According to PET-OMat-S (machine-learned potential), a 2D form of SbGaSe2Te (space group C2/m, #12) (1 layer) (remark: doubtful: it includes the strain energy of another functional's geometry) has an E_form of -0.22 eV/atom.
According to DFT-LDA, Mo2Se3Te (space group Cm) has an E_form of -0.55 eV/atom.
According to DFT (PBE), AuCuSn2 (space group P-3m1, #164) has an E_form of -0.12 eV/atom.
At the MACE-MPA-0 (machine-learned potential) level, Rb2Tl2BrCl5 (space group I4mm, #107) shows an E_form of -1.37 eV/atom.
According to PBE+D3(BJ), CoNiO4 (space group P2/m) has an E_form of -0.78 eV/atom.
According to SevenNet-l3i5+D3(BJ) (machine-learned potential), Ca2TiSnO6 (space group I4/m) has an E_form of -2.76 eV/atom.
According to r2SCAN meta-GGA, Nb2TiVSe8 (space group C2/m) (remark: doubtful: it includes the strain energy of another functional's geometry) has an E_form of -0.86 eV/atom.
At the DFT (PBEsol) level, Li4NiPdAs4 (space group C2/m) shows an E_form of -0.47 eV/atom.
At the r2SCAN meta-GGA level, Al6PSb2As3 (space group Pm, #6) shows an E_form of -0.48 eV/atom.
According to PET-MAD-S 1.6+D3(BJ) (machine-learned potential), InGaP2 (space group P3m1, #156) has an E_form of -0.39 eV/atom.
At the DFT-LDA level, HfZr2S6 (space group P-3m1, #164) (remark: doubtful: it includes the strain energy of another functional's geometry) shows an E_form of -1.59 eV/atom.
According to DFT (PBEsol), CsKAg4Cl4IBr (space group Pm, #6) has an E_form of -0.94 eV/atom.
At the DFT (PBE) level, D023 ZrAl3 (space group I4/mmm, #139) shows an E_form of -0.49 eV/atom. When it is measured, the formation enthalpy is -196 kJ/mol, or -0.5079 eV/atom (Knudsen effusion).
According to DFT (PBE), Li4In3GaSe8 (space group R3m) has an E_form of -0.81 eV/atom.
According to DFT (PBE), LaPtGe (space group I4_1md, #109) has an E_form of -1.10 eV/atom.
At the DFT (PBE) level, C49 HfSi2 (space group Cmcm) shows an E_form of -0.56 eV/atom.
According to AM05+SOC, Ti3Nb2Ru5 (space group P2/m, #10) (remark: doubtful: it includes the strain energy of another functional's geometry) has an E_form of -0.48 eV/atom.
According to DFT-LDA, Co4Ni3Cu5 (space group Pmm2, #25) (remark: doubtful: it includes the strain energy of another functional's geometry) has an E_form of 0.13 eV/atom.
According to r2SCAN meta-GGA, GeSiO4 (space group C222_1, #20) (remark: doubtful: it includes the strain energy of another functional's geometry) has an E_form of -2.37 eV/atom.
At the DFT-LDA level, TiZrO4 (space group P4/nbm, #125) (remark: doubtful: it includes the strain energy of another functional's geometry) shows an E_form of -3.66 eV/atom. Measurements on TiZrO4 (Pbcn) find a formation enthalpy of -2024.1 kJ/mol, or -3.4964 eV/atom (298 K).
At the PET-MAD-S 1.6 (machine-learned potential) level, TaW2MoN4 (space group P3m1, #156) shows an E_form of -0.53 eV/atom.
According to DFT-LDA, MnCoAs (space group Pmm2, #25) (remark: doubtful: it includes the strain energy of another functional's geometry) has an E_form of -0.09 eV/atom.
At the r2SCAN meta-GGA level, scheelite-type PbWO4 (space group I4_1/a, #88) shows an E_form of -2.09 eV/atom. In the lab, it shows a formation enthalpy of -1121 kJ/mol (tetragonal).
According to PET-OMat-S (machine-learned potential), InGaAl2Sb4 (space group Cm) has an E_form of -0.13 eV/atom.
According to PET-MAD-S 1.6 (machine-learned potential), Au2CuSn3 (space group P-3m1, #164) has an E_form of -0.09 eV/atom.
According to revPBE+D3(BJ), Cs2PbSnI4Br2 (space group Pmmm, #47) has an E_form of -1.59 eV/atom.
At the DFT-LDA level, Cd2Zr2P3Cl3 (space group C2/m, #12) (remark: doubtful: it includes the strain energy of another functional's geometry) shows an E_form of -0.84 eV/atom.
At the DFT (PBE) level, B2NP (space group R3m, #160) shows an E_form of -0.26 eV/atom.
According to RPBE, CSi3 (space group P2_1/m, #11) (remark: doubtful: it includes the strain energy of another functional's geometry) has an E_form of 0.65 eV/atom.
At the DFT (PBEsol) level, Al2AsPO8 (space group I-4, #82) shows an E_form of -2.38 eV/atom.
At the DFT-LDA level, SiGe2N4 (space group P2_1/m, #11) (remark: doubtful: it includes the strain energy of another functional's geometry) shows an E_form of -0.69 eV/atom.
At the r2SCAN meta-GGA level, Pt4Pd (space group C2/m, #12) (remark: doubtful: it includes the strain energy of another functional's geometry) shows an E_form of -0.02 eV/atom.